| Formula | Space group | System | lab value | Functional | Remark | Result |
|---|---|---|---|---|---|---|
| silica | I-4 | - | SiO2 (P3221): volume = 12.55 Å³/atom (diffraction) | non-SCC DFTB (tight binding) | doubtful | average volume per atom 15 A^3/atom |
| thortveitite-type cadmium pyrovanadate | - | (110)-oriented surface, d$_{slab}$ = 11.1 Å | - | DFT (PBE) | - | surface energy σ 0.3 J m⁻² |
| ScInGa2O6 | R3 | Cd substituting for Ga (site 1 of 2), 1 in 8 | - | DFT (PBEsol) | - | a-axis length 5.242 angstrom; lattice parameter c 14.08 angstrom; mean dopant–neighbour distance over the 6 closest atoms 2.214 angstrom; relative variation of the volume per atom 2.236 % |
| Ni1 Si1 V1 | F-43m | - | - | DFT (PBEsol) | without LO-TO splitting | top zone-centre optical mode 338 cm-1 |